DFT results

We ran DFT (r2SCAN) on Pd2CuH2 (space group I4/mmm) and found that its E_f is -0.06 eV/atom. We ran DFT (r2SCAN) on C2 Ir1 V4 (space group Cmcm) and found that its E_f is -0.54 eV/atom. When CaGa(HAsO4)(AsO4)·2H2O (space group P2_1) is calculated with r2SCAN+rVV10, the E_f is -1.62 eV/atom. When C1 O2 Sc3 (space group Immm) is calculated with DFT (r2SCAN), the E_f is -2.56 eV/atom. We ran DFT (r2SCAN) on Nb5 Te1 (space group Cmmm) and found that its E_f is -0.10 eV/atom. When Dy1 Mg1 Pd1 (space group P-62m) is calculated with DFT (r2SCAN), the E_f is -0.70 eV/atom. When Cu2 S2 Sn1 Te1 (space group Imm2) is calculated with DFT (r2SCAN), the E_f is -0.31 eV/atom. We ran DFT (r2SCAN) on Nb1 Si3 Ti3 (space group Pm-3m) and found that its E_f is -0.14 eV/atom. When As2 Bi4 S3 (space group P-3m1) is calculated with HSE06+D3, the E_f is -0.19 eV/atom. We ran DFT (r2SCAN) on BaBi2Ta2O9 (barium bismuth tantalate) (space group Cmc2_1) and found that its E_f is -2.58 eV/atom. When ZnTe (space group F-43m) is calculated with r2SCAN+rVV10, the E_f is -0.53 eV/atom. In experiments on it, the formation enthalpy is -119.2 kJ/mol (experimental value from handbooks). We ran HSE06+D3 on Ga1 Sm1 Te2 (space group R-3m) and found that its E_f is -1.09 eV/atom. When Ni7CrO16 (space group P-3m1) is calculated with r2SCAN+U+rVV10, the E_f is -0.80 eV/atom. When Bi2 Rh3 Sn1 (space group Cmcm) is calculated with DFT (r2SCAN), the E_f is -0.29 eV/atom. We ran r2SCAN+rVV10 on C1 Na1 O7 P1 Ti1 (space group P2_1) and found that its E_f is -2.40 eV/atom. When Ba7 Cu4 La16 Mg1 O40 Pt4 (space group P1) is calculated with r2SCAN+U, the E_f is -2.93 eV/atom. We ran DFT (LDA) on NaCl-type lanthanum monotelluride and found that its E_f is -1.62 eV/atom. Experiment gives it a formation enthalpy of -279.2 kJ/mol (298 K, Knudsen effusion mass spectrometry). We ran r2SCAN+rVV10 on LaNiIn (space group P-62m) and found that its E_f is -0.50 eV/atom. When Pd1 Sn1 Zr1 (space group F-43m) is calculated with r2SCANh, the E_f is -0.93 eV/atom. We ran hybrid DFT (HSE06) on O6 Pb1 S2 (space group Pa-3) (NM calculation) and found that its E_f is -0.94 eV/atom. When Mn2GeI6 (space group P-31m) is calculated with r2SCAN+U+rVV10, the E_f is -0.67 eV/atom. When O48 Pt8 Se1 Sr8 Te7 (space group P312) is calculated with r2SCANh, the E_f is -1.53 eV/atom. We ran DFT (r2SCAN) on Al1 Cr3 (space group Pm-3n) (NM calculation) and found that its E_f is 0.13 eV/atom. We ran DFT (r2SCAN) on Ge1 Ir1 Ti1 (space group Pnma) and found that its E_f is -0.78 eV/atom. We ran DFT (r2SCAN) on Si3 Ti4 V1 (space group I4/mcm) and found that its E_f is -0.78 eV/atom. We ran DFT (r2SCAN) on Fe1 La1 O6 Te1 (space group P-31c) and found that its E_f is -2.10 eV/atom. We ran DFT (r2SCAN) on PtBe8Sn3Si4As16 (space group I-4) and found that its E_f is -0.22 eV/atom. We ran DFT (r2SCAN) on Sr7Pd24ZrO32 (space group Im-3) and found that its E_f is -1.33 eV/atom. When Ca3 Ge2 Zn1 (space group Pnma) is calculated with r2SCAN+rVV10, the E_f is -0.64 eV/atom. We ran DFT (r2SCAN) on W3O8 (space group Pbam) and found that its E_f is -2.27 eV/atom. In the lab, W3O8 (monoclinic) shows a formation enthalpy of -2274 kJ/mol (298 K). When Ba4 Cu1 (space group Cmce) is calculated with r2SCAN+rVV10, the E_f is 0.03 eV/atom. When C4 Nb4 Sc1 (space group C2/m) is calculated with DFT (r2SCAN), the E_f is -0.72 eV/atom.